DFT results

hybrid DFT (HSE06) predicts that Be1 Ge1 Te4 Tl2 in I-42m, #121 has a calculated minimum direct band gap of 0.79 eV and a calculated band-gap energy (incl. SOC) of 0.58 eV.
hybrid DFT (HSE06) predicts that La2 O4 Sr1 in Cmce, #64 has a calculated minimum direct band gap of 4.34 eV, a density of 5.39 g/cm3 and a signed distance to the hull of all other phases (positive above) of 197 meV/atom.
hybrid DFT (HSE06) predicts that Cu1 Ga1 O3 S1 Sr2 in P4/nmm, #129 has a calculated minimum direct band gap of 2.18 eV. In experiments on it, the band gap is 2.43 eV (powder, diffuse reflectance).
hybrid DFT (HSE06) gives Ge1 O6 Si2 in C2, #5 a calculated minimum direct band gap of 6.99 eV, a density of 3.11 g/cm3 and a signed distance to the hull of all other phases (positive above) of 18 meV/atom.
hybrid DFT (HSE06) predicts that Al1 Na1 Se4 Sn1 in I-4, #82 has a calculated minimum direct band gap of 3.14 eV, a density of 3.84 g/cm3 and a signed distance to the hull of all other phases (positive above) of 0 meV/atom.
hybrid DFT (HSE06) predicts that KLaW2O8 in C2/m has a calculated minimum direct band gap of 5.31 eV, a calculated band-gap energy (incl. SOC) of 5.25 eV, a density of 6.47 g/cm3 and a signed distance to the hull of all other phases (positive above) of -37 meV/atom.
hybrid DFT (HSE06) gives SrSi2O5 in Cmce a calculated minimum direct band gap of 6.23 eV.
hybrid DFT (HSE06) predicts that Mo2 O8 Sc1 Tl1 in P-3m1, #164 has a calculated minimum direct band gap of 4.84 eV and a calculated band-gap energy (incl. SOC) of 4.79 eV.
hybrid DFT (HSE06) predicts that B2 O12 Pb6 W1 in Cmcm, #63 has a calculated minimum direct band gap of 3.24 eV.
hybrid DFT (HSE06) gives LuN in Fm-3m a calculated minimum direct band gap of 1.58 eV. When it is measured, the smallest direct gap is 1.55 eV (optical absorption edge).
hybrid DFT (HSE06) predicts that Cu2CdGeTe3S in Cm has a calculated minimum direct band gap of 0.78 eV.
hybrid DFT (HSE06) predicts that As14 O24 W1 in P1, #1 has a calculated minimum direct band gap of 4.86 eV, a density of 3.54 g/cm3 and a signed distance to the hull of all other phases (positive above) of 87 meV/atom.
HSE06+D3 predicts that C1 I1 N1 in R3m, #160 has a calculated minimum direct band gap of 5.72 eV, a density of 3.37 g/cm3 and a signed distance to the hull of all other phases (positive above) of 631 meV/atom.
hybrid DFT (HSE06) predicts that In1 Sb1 Se4 in P2/m, #10 has a calculated minimum direct band gap of 0.71 eV.
hybrid DFT (HSE06) gives Ba3Lu2O6 in P42/ncm a calculated minimum direct band gap of 3.88 eV and a calculated band-gap energy (incl. SOC) of 3.88 eV.
DFT (r2SCAN) gives sodalite-type Sr4Al6O12Te a calculated minimum direct band gap of 3.28 eV.
hybrid DFT (HSE06) predicts that β-Ge3N4 in P6_3/m, #176 has a calculated minimum direct band gap of 3.70 eV and a calculated band-gap energy (incl. SOC) of 3.70 eV.
r2SCANh gives Ga2 Ge1 Te1 in I-42d, #122 a calculated minimum direct band gap of 1.18 eV, a density of 5.35 g/cm3 and a signed distance to the hull of all other phases (positive above) of -23 meV/atom.
hybrid DFT (HSE06) predicts that Al3 C3 Lu1 in Pbca, #61 has a calculated minimum direct band gap of 0.74 eV.
hybrid DFT (HSE06) predicts that Cd1 S1 Se1 Zn1 in I2_12_12_1, #24 has a calculated minimum direct band gap of 2.16 eV. When Cd0.5Zn0.5S0.5Se0.5 (wurtzite, P63mc) is measured, the band gap is 2.43 eV (film, 300 K, optical transmission).
hybrid DFT (HSE06) gives Ga2SiS in I-42d a calculated minimum direct band gap of 2.18 eV, a density of 3.82 g/cm3 and a signed distance to the hull of all other phases (positive above) of 60 meV/atom.
r2SCANh gives hexagonal Al4SiC4 a calculated minimum direct band gap of 2.74 eV, a density of 3.05 g/cm3 and a signed distance to the hull of all other phases (positive above) of 52 meV/atom. Experiment gives it a smallest direct gap of 3.2 eV (hexagonal wurtzite-type Al4SiC4, phase modulated spectroscopic ellipsometry) and a density of 3.03 g/cm³ (hexagonal).
hybrid DFT (HSE06) gives Ga2 Mg1 N4 Si1 in I-42m, #121 a calculated minimum direct band gap of 4.41 eV.
hybrid DFT (HSE06) gives Ge3 P4 in P-43m, #215 a calculated minimum direct band gap of 0.81 eV and a calculated band-gap energy (incl. SOC) of 0.77 eV.